r2SCAN meta-GGA run on rhombohedral perovskite LaAlO3 finished: volume = 10.9 Å³ per atom [lab value: volume 11.05 Å³/atom (diffraction)]